First-principles data

Compound & Symmetry & System & Functional & Result & experiment \\
\hline
Na2LiTaO4 & Cm & - & r²SCAN & volumetric mass density 5.430 g/cm³; mean nearest-neighbour distance 2.045 angstrom; cell parameter a 10.53 angstrom; unit-cell parameter b 3.108 angstrom; c-axis lattice parameter 5.688 angstrom; β angle of the conventional unit cell 101.8 deg & - \\
titanium dioxide & C2/m, monoclinic & - & r²SCAN & volume 11.7 Å^3/atom & TiO2 (P42/mnm): volume 10.41 Å³/atom (diffraction) \\
dimanganese nitride & P63/mmc, hexagonal & +2.4% equibiaxial strain in (0001) & PBEsol+DMFT & largest persistent d-electron local moment in the paramagnet 0.475 μ_B; largest unscreened (instantaneous) d-shell local moment 2.085 μ_B; quasiparticle mass renormalization 1.614 & - \\
AsNS2F6 & C2/m, monoclinic & external pressure of 1 GPa & r2SCAN+D3(BJ) & volume 14.7 Å^3/atom & - \\